Compound & Symmetry & System & Method & Remark & Result & measured \\
\hline
S$_{4}$Se$_{4}$W$_{3}$Zr & P3m1 & - & PBE+D3(BJ) & - & formation energy from the elements -0.84 eV/atom & - \\
Br$_{2}$ClTl$_{3}$ & P$\bar{6}$m2 & under biaxial strain of -2.4% in the (0001) plane & PBEsol & - & hole eff. mass (directional harmonic avg.) 0.407 mₑ & - \\
Fe2RuNi2 & R-3m & - & MACE-MPA-0 (machine-learned potential) & - & bulk elastic modulus 170 GPa & - \\
Sr2TiMoO6 & I4/m & +2% biaxial strain in the (110) plane, other dimensions held & PBEsol & - & mean nearest-neighbour (NN) spacing 2.140 Å; shortest Mo–neighbor distance in the first coordination shell 1.963 Å; distance from Mo to its farthest first-shell neighbor 1.995 Å & - \\
ZnSO4 & Pnma & - & HSE06@PBE & doubtful: the cell may not be fully relaxed & theoretical band gap 6.15 eV & - \\
HgMgTe$_{3}$Zn & Cm & - & PBEsol & - & formation energy from the elements -0.44 eV/atom & - \\
NbO$_{6}$Ti$_{2}$ & P$\bar{3}$m1 & - & PBE & - & cell volume per atom 9.8 Å3/atom & - \\
MoO$_{12}$W$_{3}$ & Amm2 & - & PBE0@PBE & - & theoretical smallest direct gap 2.611 eV & - \\
Ag2ZnSnS4 & I-42m & +0.8% biaxial strain in the (100) plane & HSE06@PBE & - & theoretical smallest direct gap 1.204 eV & - \\
GeO$_{6}$SnZn$_{2}$ & R3 & - & RPBE & - & average electron effective mass 0.20 mₑ & - \\
AlB$_{3}$Cr & Cm & under biaxial strain of -3% in the (001) plane & PBEsol & - & distance from Al to its farthest first-shell neighbor 2.509 Å; out-of-plane strain normal to (001) 1.164 % & - \\
BaF$_{4}$Zn & Cmc2$_{1}$ & - & PBEsol & - & theoretical band gap 4.61 eV & - \\
AuCl & - & sheet, -1% biaxial strain in its plane & HSE06 & - & theoretical band gap 3.40 eV & - \\
hexagonal diamond Sn & - & - & r2SCAN & - & polycrystalline shear modulus in the Voigt-Reuss-Hill approximation 25.51 GPa; isotropic Young's modulus in the Voigt–Reuss–Hill (VRH) scheme 64.06 GPa; elastic stiffness constant C$_{11}$ 80.89 GPa; elastic stiffness constant C$_{12}$ 28.63 GPa; elastic stiffness constant C$_{13}$ 19.89 GPa; elastic stiffness constant C$_{33}$ 94.72 GPa & Sn (β (tetragonal), I41/amd): shear modulus = 20.6 GPa; Sn (β, I41/amd): Young's modulus = 50 GPa \\
STi & P$\bar{6}$m2 & uniaxially strained by +2% along [0001], zero transverse strain & PBEsol & - & mean magnitude of the group velocity on the Fermi surface 2.337 10⁵ m/s; strain energy per atom 5.710 meV per atom; uniaxial tensile stress (negative in compression) 6.634 GPa & - \\
OsPTi & P$\bar{6}$2m & -3% biaxial (10$\bar{1}$0) strain at constant perpendicular cell length & PBE & doubtful: the average over energy may be far from the value at the Fermi level itself, and can even change the other way & density of states within about 0.2 eV of the Fermi energy 0.692 states/eV per atom & - \\
YNbO4 & P2/c & +0.75% biaxial strain in the (010) plane & HSE06@PBE & - & theoretical band gap 5.35 eV & unstrained YNbO4 (C2/c): optical gap = 4.4 eV (luminescence excitation spectrum) \\
gahnite (Al$_{2}$O$_{4}$Zn) & - & under biaxial strain of +1.2% in the (001) plane & LDA & doubtful & hole eff. mass (directional harmonic avg.) 0.904 mₑ & - \\
Ba$_{2}$FN & P$\bar{3}$m1 & under biaxial strain of +3% in the (0001) plane & PBE & - & cell volume per atom 24.3 Å3/atom & - \\
AlFeLa$_{2}$O$_{6}$ & Fm$\bar{3}$m & - & PBEsol & - & density of states within about 0.2 eV of the Fermi energy 0.448 states/eV per atom; electron spin polarization in an energy window around E$_{F}$ -99.99 %; largest local magnetic moment (spin contribution) 0.875 μB & - \\
B$_{12}$C$_{2}$Ge & Cm & +2.4% [001] uniaxial strain & PBEsol & doubtful & average electron effective mass 0.42 mₑ & - \\
MgS$_{2}$Sn & - & isolated sheet & HSE06@PBE & doubtful & electron affinity 4.37 eV & - \\
GeSeSnTe & R3m & - & HSE06 & - & theoretical smallest direct gap 0.777 eV & - \\
A15 V3Pb & Pm-3n & - & PET-OMAD-S (machine-learned potential) & - & cell volume per atom 15.2 Å3/atom & volume = 15.04 Å³/atom (diffraction) \\
TaWGe & P3m1 & - & PBEsol & - & cell volume per atom 16.9 Å3/atom & - \\
galena (PbS) & Fm-3m & - & PBE+SOC & - & theoretical smallest direct gap 0.220 eV & smallest direct gap = 0.41 eV (rocksalt, 300 K) \\
BaO$_{6}$SrTi$_{2}$ & R3m & - & PBE & - & theoretical band gap 2.09 eV & Ba0.5Sr0.5TiO3 (alloy, Pm-3m): optical gap = 3.96 eV (film) \\
In4Al2N4AsP & Cm & +2% uniaxial strain along [010] & PBEsol & - & strain energy per atom 2.524 meV per atom; uniaxial tensile stress (negative in compression) 2.349 GPa & - \\
SiSn$_{2}$ & Imma & +0.5% [010] uniaxial strain & PBE & - & theoretical band gap 0.00 eV & - \\
BaSrFeBiO6 & F-43m & at 8 GPa & revTPSS & not the ground state & magnetization M 0.29 μ_B/atom & - \\
NbO$_{6}$Pb$_{2}$Sc & Amm2 & under biaxial strain of -4.5% in the (100) plane & PBE & doubtful & average electron effective mass 1.27 mₑ & - \\
LaO$_{2}$TeTi & P4/mmm & - & rSCAN & - & theoretical band gap 0.00 eV & - \\